GW (G0W0 from PBE) predicts that hexagonal perovskite MgCsCl3 has a calculated band gap Eg of 7.74 eV. Measurements on it find a band gap of 8.5 eV. HSE06@PBE predicts that NaC (I4_1/acd) (biaxial ε∥ = +0.75%, (001) plane) has a calculated band gap Eg of 4.63 eV. rVV10 predicts that MoWSi4 (Cmme) (biaxial ε∥ = -1%, (010) plane) has a calculated band gap Eg of 0.00 eV. HSE06@PBE gives AlB3N4 (Pmm2) (under 0.5 GPa pressure) a calculated band gap Eg of 3.86 eV. DFT-PBE predicts that Sn3Co7Pd2 (P3m1) has a calculated band gap Eg of 0.00 eV. DFT-PBEsol gives Li2TaNbO6 (R3) (+4.5% biaxial strain in the (0001) plane) a calculated band gap Eg of 3.88 eV. vdW-DF-cx predicts that P-AuBr (-3% [100] uniaxial strain) has a calculated band gap Eg of 1.43 eV. GW (G0W0 from PBE) gives vacancy-ordered double perovskite TiK2Cl6 a calculated band gap Eg of 4.62 eV. LAK gives Ti2ZrHfN4 (F222) a calculated band gap Eg of 0.00 eV. DFT-PBEsol gives GaMnNi2 (I4/mmm) a calculated band gap Eg of 0.00 eV. In the lab, GaMnNi2 (phase not stated) shows a band gap of 0 eV (metallic, no gap). HSEsol gives Al3As2Sb (I-4m2) a calculated band gap Eg of 1.81 eV. HSEsol predicts that Li2VSe2 (P-4m2) has a calculated band gap Eg of 0.00 eV. r2SCAN+rVV10 predicts that SnSe2 (Ibam) has a calculated band gap Eg of 1.54 eV. When SnSe2 (P-3m1) is measured, the band gap is 1.03 eV (n-type). DFT-r2SCAN predicts that GaMn3N (Pm-3m) (biaxial ε∥ = +1.6%, (001) plane) has a calculated band gap Eg of 0.00 eV. DFT-PBEsol predicts that PbCdCs2Br6 (Fm-3m) has a calculated band gap Eg of 1.65 eV. DFT-PBE gives SnSi3 (P-3m1) (biaxial ε∥ = -0.5%, (10-10) plane) a calculated band gap Eg of 0.00 eV. DFT (LDA) gives ZrHfMg2O6 (P4/mmm) a calculated band gap Eg of 0.72 eV. DFT-PBEsol gives LiScVS4 (P2/m) (on the lattice of LiScNbS4) a calculated band gap Eg of 0.00 eV. DFT-PBEsol gives Ga2Pt8Te (P4/mmm) a calculated band gap Eg of 0.00 eV. DFT-PBE predicts that Co2Ir (I4/mmm) (at 10 GPa) has a calculated band gap Eg of 0.00 eV. DFT-PBEsol predicts that TiSnTe4 (P3m1) has a calculated band gap Eg of 0.00 eV. WC gives W2Mo2GeSi7 (P4mm) (+1.2% biaxial strain in the (001) plane) a calculated band gap Eg of 0.00 eV. RPBE gives B1 PbTe (under 0.5 GPa pressure) a calculated band gap Eg of 0.89 eV. Experimentally, PbTe (rock salt, Fm-3m) at ambient pressure has a band gap of 0.19 eV (4 K, earlier experiment). GW (G0W0 from PBE) predicts that MgGeN2 (P3m1) (under 8 GPa pressure) has a calculated band gap Eg of 1.72 eV. In experiments on MgGeN2 (Pna21), the band gap is 4.28 eV (film, optical transmittance).